{"compound": "MnNiO2", "space_group": "I41/amd, tetragonal", "method": "DFT-PBEsol", "electronic DOS in a window of about ±0.2 eV centered on the Fermi energy [states/eV per atom]": 0.631, "DOS spin polarization near EF [%]": -2.58, "maximum spin magnetic moment on a single atom [μ_B]": 4.082}
{"compound": "SrCoCO2", "space_group": "P4/mmm, tetragonal", "method": "DFT (LDA)", "net magnetization [μB/atom]": 0.1}
{"compound": "SnReSe2Te2", "space_group": "Pm, monoclinic", "method": "rev-vdW-DF2", "electronic DOS in a window of about ±0.2 eV centered on the Fermi energy [states/eV per atom]": 0.460}
{"compound": "WGe3O8", "space_group": "C2, monoclinic", "method": "DFT-PBEsol", "effective mass of electrons [m0]": 0.84}
{"compound": "Ni8In3Bi", "space_group": "P-6m2, hexagonal", "method": "WC", "electronic DOS in a window of about ±0.4 eV centered on the Fermi energy [states/eV per atom]": 0.759}
{"compound": "Pt2Ge", "space_group": "P63/mmc, hexagonal", "system": "on the lattice of Ni2Ge", "method": "SCAN", "calculated band-gap energy [eV]": 0.0}
{"compound": "Si2C3", "space_group": "I-4m2, tetragonal", "system": "+5.4% shear strain between [110] and [001]", "method": "DFT-PBE", "calculated band-gap energy [eV]": 1.0}
{"compound": "Tb3V2Ge3", "space_group": "Cmcm", "method": "DFT-PBE", "average volume per atom [A^3/atom]": 21}
{"compound": "ordered Ga0.2Al0.8P", "space_group": "R3m, rhombohedral", "method": "DFT-PBEsol", "K0 [GPa]": 87}
{"compound": "Ti5NbN6", "space_group": "P-3m1, trigonal", "method": "GFN1-xTB (tight binding)", "elastic constant C44 [GPa]": 106.2, "νH": 0.292, "aggregate compressional wave velocity VP [km/s]": 7.582, "vt (polycrystal) [km/s]": 4.106, "θD^el [K]": 667.1}
{"compound": "ordered Mg0.5Zn0.5O", "space_group": "P3m1, trigonal", "system": "at 3 GPa", "method": "rigid-ion Morse (force field)", "average volume per atom [A^3/atom]": 12}
{"compound": "ordered In0.5Al1.5Se3", "space_group": "Cm, monoclinic", "method": "MACE-MPA-0 (machine-learned potential)", "lowest ω_opt(Γ) (< 0 if imaginary) [1/cm]": 44.94}
{"compound": "EuSnN2", "space_group": "P3m1, trigonal", "system": "+0.8% biaxial strain in the (0001) plane", "method": "DFT-PBE", "remark": "doubtful: the average over energy may be far from the value at the Fermi level itself, and can even change the other way", "electronic DOS in a window of about ±0.2 eV centered on the Fermi energy [states/eV per atom]": 1.104}
{"compound": "rutile GeO2", "space_group": "P42/mnm", "system": "+1.5% uniaxial strain along [110]", "measured": "unstrained GeO2 (P42/mnm): volume = 9.20 Å³/atom (diffraction)", "method": "PET-OMat-S (machine-learned potential)", "average volume per atom [A^3/atom]": 10}
{"compound": "Nd3Pr5CoAl3", "space_group": "P63mc", "method": "DFT-PBE", "average volume per atom [A^3/atom]": 29}
{"compound": "KCuCrN2", "space_group": "P-4m2", "system": "on the lattice of KCuWN2", "method": "DFT-PBEsol", "net magnetization [μB/atom]": 0.4}